Computed values

CHGNet 0.3.0 (machine-learned potential) gives SnCaO2Se in Amm2 a lowest zone-center optical phonon frequency (negative if imaginary) of -172.7 cm-1.
DFT (PBEsol) predicts that Ag3GdB in Pm-3m has a formation enthalpy of 0.1 eV atom⁻¹.
DFT (PBE) predicts that a freestanding sheet of ZrHfSe2Te2 (+1% uniaxial strain along the shortest lattice vector) has an average DOS within approximately ±0.2 eV of the Fermi level of 0.158 states/eV per atom, a strain energy per atom of 0.638 meV atom⁻¹ and a uniaxial stress (tension positive) of 0.421 N/m.
DFT (r2SCAN) gives AlY2LaO6 in Pmn21 (in the unit cell of LaLu2AlO6) an average nearest-neighbor distance of 1.982 Å and a mean Y-site bond distance (CN = 6) of 2.258 Å.
RPBE+D3 gives AlInPSb in R3m ((0001) plane strained biaxially by +4.5%) a mean atomic volume of 30 A^3/atom.
DFT (PBEsol) gives CaB3C3 in R3m (in the unit cell of CeB3C3) an average nearest-neighbor distance of 1.653 Å and a mean Ca-site bond distance (CN = 6) of 2.583 Å.
r2SCAN+rVV10 gives Sn2Ga2Te5 in P-3m1 (remark: doubtful) an average DOS within approximately ±0.2 eV of the Fermi level of 0.407 states/eV per atom.
PET-OMat-S (machine-learned potential) gives InGaAlP3 in P3m1 (+1% biaxial strain in the (0001) plane) a mean atomic volume of 23 A^3/atom.
HSE06@PBE predicts that wurtzite carborundum ((0001) plane strained biaxially by -1.5%) has a calculated band gap Eg of 3.0 eV. Experimentally, unstrained SiC (2H, P63mc) has a band gap of 3.33 eV (indirect, exciton gap).
DFT (PBEsol) predicts that InNaTe2 in I4/mcm (under 0.5 GPa pressure) has a conduction-band effective mass of 0.21 m₀.
DFT (LDA) gives Zr2PbBaO6 in P4/mmm ((001) plane strained biaxially by -0.5%) a mean atomic volume of 14 A^3/atom.
PET-OMAD-S (machine-learned potential) gives Mg3Zn3S5Se in P3m1 an arithmetic mean of the Voigt and Reuss shear moduli of 41.20 GPa, a Hill Young's modulus EH of 106.0 GPa, an elastic constant C11 of 138.8 GPa, an elastic constant C12 of 59.14 GPa, an elastic constant C13 of 49.45 GPa and an elastic constant C33 of 150.0 GPa.
DFT (PBE) gives h-BN in P63/mmc (remark: doubtful: it includes the strain energy of another functional's geometry) a formation enthalpy of -1.2 eV atom⁻¹. As measured, BN (P63/mmc) has a formation enthalpy of -254.4 kJ/mol, or -1.318 eV/atom (hexagonal, 298 K).
DFT (PBE) gives ordered Ba0.5Ca0.5F2 in R-3m ((0001) plane strained biaxially by +2%) a strain energy per atom of 3.267 meV atom⁻¹ and an average in-plane stress (tensile positive) of 1.758 GPa.
PBE+U gives MnRb2CsF7 in P4/mbm a mean atomic volume of 19 A^3/atom.
LAK predicts that a freestanding sheet of ordered Cd0.5Zn0.5F2 (+1.2% uniaxial strain along the shortest lattice vector) has an ionisation energy of 9.2 eV.
vdW-DF-cx predicts that Pd2Pt2GeSi3 in Pm (remark: doubtful: it includes the strain energy of another functional's geometry) has a formation enthalpy of -0.6 eV atom⁻¹.
DFT (PBEsol) gives HfMoCo2Si2 in Pmc21 (remark: doubtful: it includes the strain energy of another functional's geometry) a formation enthalpy of -0.8 eV atom⁻¹.
DFT (r2SCAN) predicts that PbMg2SeTe2 in Imm2 (+1% uniaxial strain along [010]) has a strain energy per atom of 0.246 meV atom⁻¹ and a uniaxial tensile stress (negative in compression) of 0.219 GPa.
GW (G₀W₀@PBEsol) predicts that Ca3AsCl3 in Pm-3m has a calculated band gap Eg of 3.3 eV.
DFT (LDA) gives tetragonal perovskite potassium metaniobate ((001) plane strained biaxially by +2.25%) (remark: doubtful) a minimum first-shell distance around Nb of 1.914 Å.
PET-MAD-S 1.6 (machine-learned potential) gives CdHgZn2S4 in P3m1 (+1% biaxial strain in the (0001) plane) a strain energy per atom of 1.472 meV atom⁻¹ and an average in-plane stress (tensile positive) of 1.025 GPa.
GFN1-xTB (tight binding) gives TiMoS4 in P-3m1 (remark: doubtful: it relaxed to a cell whose proportions differ from the given one's by over 8%) a calculated smallest valence-to-conduction band gap at the same k-point of 0.364 eV.
DFT (PBE) gives alpha-LiAlO2 in R-3m (-1% uniaxial strain along [0001]) (remark: without LO-TO splitting) a highest-frequency Γ mode without LO–TO splitting of 704 cm-1.
DFT (PBE) gives Hf3Na2Cl8 in R-3m an average DOS within approximately ±0.4 eV of the Fermi level of 0.354 states/eV per atom.
PBE+D3(BJ) predicts that ZrSnTe4 in P3m1 has a cell length a of 4.003 Å, a lattice constant c of 13.09 Å, a volumetric mass density of 6.585 g/cm^3, an average nearest-neighbor distance of 2.921 Å, a minimum first-shell distance around Te of 2.907 Å and a maximum distance from Te to its first-shell neighbors of 2.942 Å.
PET-MAD-S 1.6 (machine-learned potential) predicts that GaInNAs in P3m1 has an arithmetic mean of the Voigt and Reuss shear moduli of 20.99 GPa, a Hill Young's modulus EH of 57.79 GPa, an elastic constant C11 of 83.88 GPa, an elastic constant C12 of 61.18 GPa, an elastic constant C13 of 71.33 GPa and an elastic constant C33 of 180.3 GPa.
PET-MAD-S 1.6 (machine-learned potential) predicts that PbSiGe2 in P-4m2 (+0.5% biaxial strain in the (001) plane) has a mean atomic volume of 26 A^3/atom.
DFT (LDA) predicts that ordered Ga0.75Al0.25Sb in Amm2 (-2% uniaxial strain parallel to [010]) has a strain energy per atom of 3.157 meV atom⁻¹ and a uniaxial tensile stress (negative in compression) of -1.778 GPa.
DFT (PBE) gives MgO in Fm-3m (+1.5% biaxial strain in the (111) plane) a mean atomic volume of 10 A^3/atom. As measured, unstrained MgO (Fm-3m) has a volume of 9.35 Å³/atom (300 K, diffraction).
DFT (PBEsol) gives SnAlAu2 in P-6m2 a calculated band gap Eg of 0.0 eV.
DFT (PBEsol) gives MnFeNiAl in F-43m a mean atomic volume of 11 A^3/atom.